compound & symmetry & case & expt. & method & remark & result \\
\hline
Ga4Ba3Si2 & C2/m, No. 12 & (110) surface plane, film thickness 8.1 Å & - & HSE06 hybrid DFT & doubtful: it includes the strain energy of another functional's geometry & specific surface energy 0.8 J m-2 \\
InNi2Y & P6_3/mmc, No. 194 & neutral missing Ni atom (v_Ni), 32-atom supercell, elemental reference states & - & r2SCAN meta-GGA & - & formation energy 0.5 eV \\
UB2O6 & C2/c & sheet, 1 layer & - & rVV10 & - & heat of formation -2.8 eV per atom \\
MoW2NbS8 & Imm2, No. 44 & neutral missing S atom (v_S) (site 2 of 4), 24-atom supercell, elemental reference states & - & optB88-vdW & doubtful: it includes the strain energy of another functional's geometry & formation energy 2.8 eV \\
B20 PtAl & P213 & - & - & WC & - & average DOS within approximately ±0.4 eV of the Fermi level 0.236 states/eV per atom \\
HgBe3S4 & P-43m, No. 215 & - & - & MACE-MPA-0 (machine-learned potential) & - & Hill shear modulus 36.45 GPa; Young's modulus (Voigt–Reuss–Hill average) 93.69 GPa; second-order elastic constant C11 107.7 GPa; second-order elastic constant C12 55.28 GPa; second-order elastic constant C44 45.47 GPa; Poisson's ratio (Hill) 0.285 \\
SnV2O6 & P-31m, No. 162 & - & - & DFT (PBEsol) & - & heat of formation -2.2 eV per atom \\
CaFeB & P4/nmm & neutral B interstitial, 24-atom cell & - & r2SCAN meta-GGA & - & average DOS within approximately ±0.4 eV of the Fermi level 0.539 states/eV per atom; electron spin polarization in an energy window around EF -33.12 %; net μ_spin per cell 11.31 μB; largest single-site spin moment (m_max) 1.745 μB \\
Nb2Sn3Pb & Fdd2 & - & - & r2SCAN meta-GGA & - & volumetric mass density 9.028 g/cm^3; mean nearest-neighbor separation 2.911 Å; lattice constant a 5.689 Å; b lattice parameter 19.50 Å; c-axis length 9.937 Å; mean separation ⟨d⟩ between tin and its 15 closest neighbors 3.402 Å \\
TiHf2S4Se2 & - & ultrathin sheet & - & TPSS & - & conduction band minimum below the vacuum level 5.5 eV \\
AlZr3C2 MAX phase & - & O on the C site (O_C), 6.25% O doping & - & r2SCAN meta-GGA & - & lattice constant a 3.332 Å; c-axis length 19.85 Å; average distance from the dopant site to its 6 nearest neighbors 2.341 Å; volume change per atom -0.649 % \\
skippenite (Bi2Se2Te) & R-3m, No. 166 & Lu on the Bi site (Lu_Bi), 12.5% Lu doping & undoped Bi2Se2Te (alloy, R-3m): band gap 0.25 eV (ARPES at 10-80 K) & DFT-LDA & - & calculated largest energy gap near the Fermi level 0.903 eV; calculated energy of the lowest unoccupied state relative to the highest occupied state 0.903 eV \\
Cu2La2CaO6 & I4/mmm, No. 139 & - & - & HSEsol & - & average DOS within approximately ±0.4 eV of the Fermi level 0.116 states/eV per atom \\
PtIrW2 & P4/mmm, No. 123 & (110) surface plane, film thickness 7.7 Å & - & PET-OMat-S (machine-learned potential) & - & specific surface energy 2.9 J m-2 \\
BNbO4 & F-43m, No. 216 & P on the O site (P_O), on 1 of 16 sublattice sites & - & r2SCAN meta-GGA & - & energy of substitution 5.8 eV \\
Mo5Nb4Ta & P4/mmm, No. 123 & (110) surface plane, film thickness 6.8 Å & - & r2SCAN+SOC & - & calculated bandgap energy 0.0 eV \\
Sc2O2ClBr & Pmm2, No. 25 & - & - & HSE06+D3 & - & calculated bandgap energy 4.9 eV \\
CaPdCuGa & R3m & - & - & HSE06 hybrid DFT & doubtful: it includes the strain energy of another functional's geometry & heat of formation -0.6 eV per atom \\
CrSr2N3 & P-1, No. 2 & (001) surface plane, film thickness 12.1 Å & - & r2SCAN meta-GGA & - & conduction band minimum below the vacuum level 2.1 eV \\
CaB2GeO6 & R-3, No. 148 & Pb on the Ge site (Pb_Ge), on 1 of 4 sublattice sites & - & DD-r2SCANH & - & calculated largest energy gap near the Fermi level 6.626 eV; calculated energy of the lowest unoccupied state relative to the highest occupied state 6.626 eV \\
In2Ga2TeSe2S & Pm & - & - & r2SCAN meta-GGA & doubtful: it includes the strain energy of another functional's geometry & E_mix (ref. In4TeSe2S and Ga4TeSe2S, both Pm) 21.51 meV/atom \\
Si2GeSn & Fmm2, No. 42 & In on the Si site (In_Si), on 1 of 16 sublattice sites & - & HSE06 hybrid DFT & - & calculated largest energy gap near the Fermi level 0.362 eV; calculated energy of the lowest unoccupied state relative to the highest occupied state 0.000 eV \\
Ni2RhBa2 & R-3m, No. 166 & - & - & DFT (PBEsol) & - & lattice constant a 4.230 Å; c-axis length 27.57 Å; volumetric mass density 5.770 g/cm^3; mean nearest-neighbor separation 2.571 Å; min. internuclear distance 2.463 Å \\
AuFrSe & Cmcm, No. 63 & (100) surface plane, film thickness 14.6 Å & - & DFT (PBEsol) & - & VBM depth below vacuum 4.1 eV \\